[DFT-HSE06] TiWSi [No. 129] (remark: without LO-TO splitting): top zone-centre optical mode = 410 cm^-1
[PBE0] ordered Sc0.5Al0.5N [No. 141]: calculated minimum direct band gap = 2.882 eV
[DFT-r2SCAN] Y2ZnAl [Fm-3m]: density of states N(E) averaged over approximately EF ± 0.2 eV = 0.555 states/eV per atom, mean Fermi velocity ⟨vF⟩ = 4.145 10⁵ m/s, intraband plasma frequency ωp (isotropic average) = 3.512 eV, product of resistivity and electron mean free path, averaged over directions = 19.02 10⁻¹⁶ Ω m²
[DFT (LDA)] Au2Bi2O2SSe [No. 99] (remark: without LO-TO splitting): top zone-centre optical mode = 432 cm^-1
[G0W0+BSE] A-type Y2O3 [P-3m1]: ground-state direct-exciton binding energy = 0.703 eV, E_opt (first bright exciton) = 5.916 eV, refractive index at λ = 589 nm from the Bethe–Salpeter equation = 2.052 [experiment: Y2O3 (bixbyite, Ia-3): refractive index 1.91 (at 589 nm)]
[DFT-PBEsol] La2CuGe [No. 225] (remark: without LO-TO splitting): top zone-centre optical mode = 140 cm^-1
[DFT-r2SCAN] CaMg3Bi2N6 [No. 1] (remark: doubtful): relative permittivity εr (electronic contribution, averaged over directions) = 6.558, long-wavelength index of refraction (isotropic average) = 2.561
[DFT-PBEsol] NaCl-type gallium telluride, under biaxial strain of +2.25% in the (001) plane: cell volume per atom = 25 Å3/atom [experiment: unstrained GaTe (C2/m): volume 29.94 Å³/atom (diffraction)]
[AFQMC] B8 magnesium oxide: E_coh = 5.035 eV per atom [experiment: MgO (Fm-3m): cohesive energy 238.9 kcal/mol (enthalpy of atomisation at 298 K)]
[MACE-MPA-0 (machine-learned potential)] YPdZnGa2 [No. 119]: ΔHf = -0.6 eV per atom
[DFT (LDA)] magnesium silicide [No. 129]: cell volume per atom = 19 Å3/atom [experiment: Mg2Si (Fm-3m): volume 21.22 Å³/atom (diffraction)]
[DFT-PBEsol] HfPbO4 [No. 47]: cell volume per atom = 13 Å3/atom
[vdW-DF3-opt2] germanium-II: cell volume per atom = 19 Å3/atom [experiment: Ge (Fd-3m): volume 22.63 Å³/atom (298 K, diffraction)]
[rVV10] SnSb2S2Te2 [R3m], +1.6% uniaxial strain along [1-100]: wavenumber of the lowest-lying optical phonon at the Brillouin zone centre (negative if imaginary) = 19.81 cm^-1
[MS2] SrPdP [No. 109]: density of states N(E) averaged over approximately EF ± 0.2 eV = 0.425 states/eV per atom
[DFT-PBEsol] Rb2LiIrI4Br2 [No. 12]: calculated electronic band gap = 1.4 eV
[DFT-r2SCAN] SrMg2InAl [No. 107]: c-axis resistivity–mean free path product = 14.37 10⁻¹⁶ Ω m²
[r2SCAN-L] BeHgMgSe3 [Imm2] (remark: doubtful: it includes the strain energy of another functional's geometry): ΔHf = -0.7 eV per atom
[DFT-r2SCAN] α-aluminum arsenate, under biaxial strain of +0.75% in the (0001) plane: cell volume per atom = 14 Å3/atom [experiment: unstrained AlAsO4 (P3121): volume 13.63 Å³/atom (293 K, diffraction)]
[DFT-PBEsol] mercuric oxide [No. 87]: calculated electronic band gap = 0.6 eV [experiment: HgO (Pnma): band gap 2.19 eV (powder, photoconductivity)]
[rev-vdW-DF2] NiAu2CuSn2 [No. 71], at 16 GPa: cell volume per atom = 16 Å3/atom
[DFT-r2SCAN] BaSrPtSi [R3m], on the lattice of BaSrPtGe: density of states N(E) averaged over approximately EF ± 0.2 eV = 0.651 states/eV per atom, mean Fermi velocity ⟨vF⟩ = 3.001 10⁵ m/s, intraband plasma frequency ωp (isotropic average) = 2.433 eV, in-plane Drude plasma frequency = 2.956 eV, product of resistivity and electron mean free path, averaged over directions = 42.52 10⁻¹⁶ Ω m², product of resistivity and electron mean free path in the ab plane = 29.63 10⁻¹⁶ Ω m²
[DFT-r2SCAN] MoNiAl2 [No. 225], under biaxial strain of +1% in the (001) plane: wavenumber of the lowest-lying optical phonon at the Brillouin zone centre (negative if imaginary) = 183.3 cm^-1
[DFT (LDA)] La2CdAl7 [No. 99]: cell volume per atom = 21 Å3/atom
[DFT-r2SCAN] strontium orthovanadate [No. 166], under biaxial strain of -2.4% in the (0001) plane (remark: without LO-TO splitting): top zone-centre optical mode = 906 cm^-1
[DFT-HSE06] Fr2Rb2Cu3AgTe4 [Cm]: ΔHf = -0.7 eV per atom
[DFT-r2SCAN] WAu3 [No. 194]: density of states N(E) averaged over approximately EF ± 0.2 eV = 0.801 states/eV per atom
[r2SCAN+D3(BJ)-ATM] BeS2 [No. 205] (remark: without LO-TO splitting): top zone-centre optical mode = 522 cm^-1
[DFT-PBEsol] Sc8In [No. 139]: elastic constant C33 = 81.34 GPa, elastic constant C44 = 41.10 GPa, Voigt-Reuss-Hill Poisson ratio ν_VRH = 0.296, vL (polycrystal) = 5.070 km/s, vt (polycrystal) = 2.727 km/s, Debye temperature from elastic wave velocities = 317.9 K
[DFT-HSE06] lead chloride [No. 11], under biaxial strain of +1.5% in the (100) plane: unit-cell parameter a = 5.512 Å, length of lattice vector b = 4.630 Å, c-axis length = 7.685 Å, calculated density = 4.993 g/cm³, average distance from each atom to its closest neighbor = 2.892 Å, min. Pb–1NN distance = 2.890 Å [experiment: unstrained PbCl2 (orthorhombic, Pnma): density 5.98 g/cm³ (298 K)]
[DFT-r2SCAN] CdZn5Te6 [No. 156]: cell volume per atom = 30 Å3/atom
[DFT-r2SCAN] Mg3Zn3HfO8 [C2/m] (remark: without LO-TO splitting): top zone-centre optical mode = 676 cm^-1